Calculated properties

Q: What does GGA-PBE give for Cd3ZnSe2Te2 (space group Cm) (-3% uniaxial strain along [001])?
A: The calculated band gap is 0.51 eV.

Task: estimate the GGA-PBEsol result for rorisite (CaFCl) (space group P4/nmm) (at 5 GPa).
Answer: static relative permittivity 8.5

Q: What does PET-OMat-S+D3(BJ) (machine-learned potential) give for ZrSn4S10 (space group P-3m1) (+1.6% biaxial strain in the (0001) plane, other dimensions held)?
A: The E(ε) − E(0) is 5.698 meV/atom and the mean biaxial stress (tension positive) is 2.407 GPa.

Q: What does PET-OMat-S (machine-learned potential) give for In2GaAs3 (space group I-4m2) (+2.4% biaxial strain in the (001) plane, other dimensions held)?
A: The lowest Γ-point phonon frequency excluding acoustic modes (imaginary reported as negative) is 53.13 cm-1.

Q: What does PET-OMat-S+D3(BJ) (machine-learned potential) give for NbVO5 (space group Cm) (+2.25% shear strain between [010] and [100])?
A: The E(ε) − E(0) is 0.481 meV/atom and the shearing stress is 0.494 GPa.

Q: What does SCAN give for CoFe (space group Cmmm) (+0.5% uniaxial strain along [001])?
A: The electronic DOS in a window of about ±0.2 eV centered on the Fermi energy is 0.483 states/eV per atom, the average band velocity magnitude at EF is 5.724 10⁵ m/s, the DOS spin polarization near EF is -43.56 %, the maximum spin magnetic moment on a single atom is 2.783 μB, the E(ε) − E(0) is 0.083 meV/atom and the uniaxial normal stress (compression negative) is 1.593 GPa.
Measurements on unstrained Fe0.5Co0.5 (B2, Pm-3m) find an ordered moment of 3 μB (for Fe, ordered alloy, approximate value, polarised neutron diffraction).

Q: What does PW91 give for ZrW2 (space group Fd-3m) (-1.2% uniaxial strain along [111])?
A: The electronic DOS in a window of about ±0.2 eV centered on the Fermi energy is 0.469 states/eV per atom, the E(ε) − E(0) is 1.986 meV/atom and the uniaxial normal stress (compression negative) is -2.880 GPa.

Q: What does GGA-PBE give for Ge2Sn (space group P3m1) (-1.5% biaxial strain in the (0001) plane)?
A: The electronic DOS in a window of about ±0.4 eV centered on the Fermi energy is 0.157 states/eV per atom and the mean biaxial stress (tension positive) is -1.663 GPa.

Task: estimate the PET-OMat-S (machine-learned potential) result for TiTaCo6 (space group P4/mmm) (+2.25% shear strain between [110] and [001]).
Answer: E(ε) − E(0) 2.958 meV/atom and shearing stress 3.563 GPa

Task: estimate the SevenNet-l3i5 (machine-learned potential) result for hafnium(IV) silicate (space group I-4m2) (on the lattice of HfTiO4).
Answer: lowest Γ-point phonon frequency excluding acoustic modes (imaginary reported as negative) -302.4 cm-1

Q: What does DFT-LDA give for SnPbSi6 (space group P-42m)?
A: The incompressibility is 76 GPa.

Task: estimate the PET-OMat-S (machine-learned potential) result for K2BiNbO6 (space group P4/mmm).
Answer: lowest Γ-point phonon frequency excluding acoustic modes (imaginary reported as negative) -279.6 cm-1

Task: estimate the r²SCAN result for Hf3Ti2Ga3 (space group P63/mcm) (+1.6% biaxial strain in the (0001) plane).
Answer: maximum spin magnetic moment on a single atom 0.561 μB

Q: What does GGA-PBEsol give for Mg3ZnO4 (space group R-3m) (-2.25% biaxial strain in the (10-10) plane, other dimensions held)?
A: The E(ε) − E(0) is 13.68 meV/atom.

Task: estimate the WC result for a free-standing 2D crystal of BiSbS3.
Answer: IP 6.01 eV

Q: What does r²SCAN give for NaAuBr2 (space group R-3m) (at 2 GPa)?
A: The volume per atom is 23.8 Å³/atom.

Q: What does LDA (VWN) give for 1T-hafnium(IV) sulfide (space group P-3m1)?
A: The calculated direct band gap is 1.624 eV.

Task: estimate the DFT-LDA result for ZrTa6C7 (space group R-3m).
Answer: electronic DOS in a window of about ±0.4 eV centered on the Fermi energy 0.295 states/eV per atom

Task: estimate the CHGNet 0.3.0 (machine-learned potential) result for Hf3VO8 (space group C2/m) (+2% uniaxial strain along [010]).
Answer: E(ε) − E(0) 3.695 meV/atom and uniaxial normal stress (compression negative) 4.893 GPa

Task: estimate the PET-OMat-S (machine-learned potential) result for Zn6S4SeTe (space group P3m1).
Answer: volume per atom 22.2 Å³/atom

Task: estimate the SevenNet-0 (machine-learned potential) result for Cr2MnP3 (space group P-3m1) (remark: doubtful: it relaxed to a cell whose proportions differ from the given one's by over 8%).
Answer: lowest Γ-point phonon frequency excluding acoustic modes (imaginary reported as negative) 82.05 cm-1

Q: What does rev-vdW-DF2 give for Cu2WS2Se2 (space group P2)?
A: The volume per atom is 22.7 Å³/atom.

Q: What does GGA-PBE give for 3C-carborundum (space group F-43m) (+1.5% biaxial strain in the (110) plane)?
A: The volume per atom is 10.8 Å³/atom.
As measured, unstrained SiC (F-43m) has a volume of 10.35 Å³/atom (diffraction).

Q: What does GGA-PBEsol give for Sr2ZrTiO6 (space group P4mm)?
A: The formation energy from the elements is -3.30 eV atom⁻¹.

Q: What does GGA-PBE give for La2Zn17 (space group R-3m) (+2.25% uniaxial strain along [1-100])?
A: The volume per atom is 17.1 Å³/atom.
Experimentally, unstrained La2Zn17 (R-3m) has a volume of 16.89 Å³/atom (diffraction).

Q: What does EAM (force field) give for bcc elemental tantalum (+1.12% shear strain between [110] and [001])?
A: The E(ε) − E(0) is 0.612 meV/atom and the shearing stress is 0.976 GPa.

Task: estimate the PBE+D3(BJ) result for TaWS2Se2 (space group P3m1) (+2.4% uniaxial strain along [1-100]).
Answer: E(ε) − E(0) 5.986 meV/atom and uniaxial normal stress (compression negative) 4.216 GPa

Task: estimate the SevenNet-l3i5 (machine-learned potential) result for Ba2SnRuO6 (space group P4/mmm).
Answer: lowest Γ-point phonon frequency excluding acoustic modes (imaginary reported as negative) -132.1 cm-1

Task: estimate the GGA-PBEsol result for ScVZn2 (space group P4/mmm) (spins alternating (110) planes).
Answer: mass density 6.015 g/cm^3 and nearest-neighbor distance averaged over all atoms 2.692 angstrom

Q: What does LDA+U give for Bi2FeAlO6 (space group R-3) (+2% biaxial strain in the (0001) plane)?
A: The total magnetic moment per atom is 0.50 μB per atom.

Q: What does r²SCAN give for Mg3ZnS4 (space group C2/m) (+2.4% biaxial strain in the (010) plane, other dimensions held)?
A: The directional harmonic mean hole mass ⟨1/mh*⟩⁻¹ is 0.711 m_e, the E(ε) − E(0) is 11.75 meV/atom and the mean biaxial stress (tension positive) is 4.417 GPa.

Task: estimate the MACE-MPA-0 (machine-learned potential) result for Hf4Al2CO (space group P-3m1).
Answer: polycrystalline shear modulus in the Voigt-Reuss-Hill approximation 75.53 GPa, polycrystalline Young's modulus (Hill) 191.8 GPa, elastic constant C11 223.7 GPa, elastic constant C12 84.01 GPa, elastic constant C13 105.0 GPa and elastic constant C33 215.4 GPa